First-principles data

Crystal & Symmetry & experiment & Functional & Volume [Å³/atom] \\
\hline
Y2CBi & P63/mmc & - & r²SCAN & 22.8 \\
CsTlI3 & R-3 & - & r2SCAN+rVV10 & 46.5 \\
Mg2Rh & I4/mmm & - & r²SCAN & 16.9 \\
HfO(ClO$_{2}$)$_{2}$ & C222$_{1}$, no. 20 & - & r²SCAN & 17.7 \\
nickel aluminum silicide Ni$_{2}$AlSi & P2$_{1}$, no. 4 & - & r²SCAN & 11.5 \\
ytterbium copper silicide YbCu$_{2}$Si$_{2}$ & I4/mmm, no. 139 & - & r²SCAN & 15.5 \\
SrAuGe & P-6m2 & - & r²SCAN & 25.3 \\
rubidium hexafluorobismuthate & R$\bar{3}$, no. 148 & volume 16.93 Å³/atom (diffraction) & r²SCAN & 16.7 \\
Y$_{2}$PI$_{2}$ & P$\bar{3}$m1, no. 164 & - & rev-vdW-DF2 & 30.1 \\
potassium indium bromide KInBr$_{3}$ & R$\bar{3}$, no. 148 & - & optB86b-vdW & 36.0 \\
strontium tin fluoride SrSn$_{3}$F$_{8}$ & P4mm, no. 99 & - & r2SCAN+rVV10 & 15.2 \\
PbLaTe$_{2}$I & Pmm2, no. 25 & - & HSE06+D3 & 35.6 \\
InNb$_{2}$CS$_{2}$ & P$\bar{3}$m1, no. 164 & - & r2SCAN+rVV10 & 17.6 \\
cesium hafnium fluoride CsHfF$_{5}$ & Pnma, no. 62 & - & r²SCAN & 19.3 \\
Rb$_{2}$K$_{5}$BH$_{4}$ & I$\bar{4}$m2, no. 119 & - & GGA-PBEsol & 43.7 \\
hafnium ruthenium platinum arsenide Hf$_{2}$RuPtAs$_{2}$ & P$\bar{4}$m2, no. 115 & - & GGA-PBE & 19.3 \\
ScSiTe$_{3}$ & P$\bar{3}$1m, no. 162 & - & r2SCAN+rVV10 & 30.6 \\
sodium lanthanum cadmium oxide NaLaCd$_{2}$O$_{4}$ & P2/m, no. 10 & - & HSE & 14.2 \\
Ta$_{2}$Nb intermetallic & Fmmm, no. 69 & - & r²SCAN & 18.0 \\
FeNiAs & P-62m & - & r²SCAN & 12.9 \\
Ga$_{5}$SbP$_{4}$ & Cm, no. 8 & - & HSE & 21.9 \\
α-disodium molybdate & - & volume 13.50 Å³/atom (298 K, diffraction) & r²SCAN & 13.3 \\
LaTiNbO6 & Pna21 & - & r2SCANh & 12.5 \\
barium tin sulfide BaSnS$_{2}$ & R$\bar{3}$m, no. 166 & BaSnS2 (P21/c): volume 28.57 Å³/atom (diffraction) & r2SCAN+rVV10 & 28.6 \\
RbNbSeS$_{2}$ & Cc, no. 9 & - & r2SCAN+rVV10 & 27.0 \\
tin iridium telluride Sn$_{3}$Ir$_{2}$Te$_{3}$ & R$\bar{3}$, no. 148 & - & r2SCAN+rVV10 & 25.8 \\
RhP & Pnma & - & r²SCAN & 13.9 \\
YRuRhB2 & Fdd2 & - & GGA-PBE & 14.4 \\
potassium gold sulfide KAu$_{3}$S$_{2}$ & P$\bar{3}$m1, no. 164 & - & r2SCANh & 27.5 \\
barium cobalt iridium germanide BaCoIrGe$_{2}$ & I$\bar{4}$m2, no. 119 & - & GGA-PBEsol & 19.8 \\
antimony(III) iodide & C2/m, no. 12 & SbI3 (R-3): volume 42.20 Å³/atom (diffraction) & r2SCAN+rVV10 & 41.5 \\
Bi2CdSnO6 & R3 & - & HSE & 14.8 \\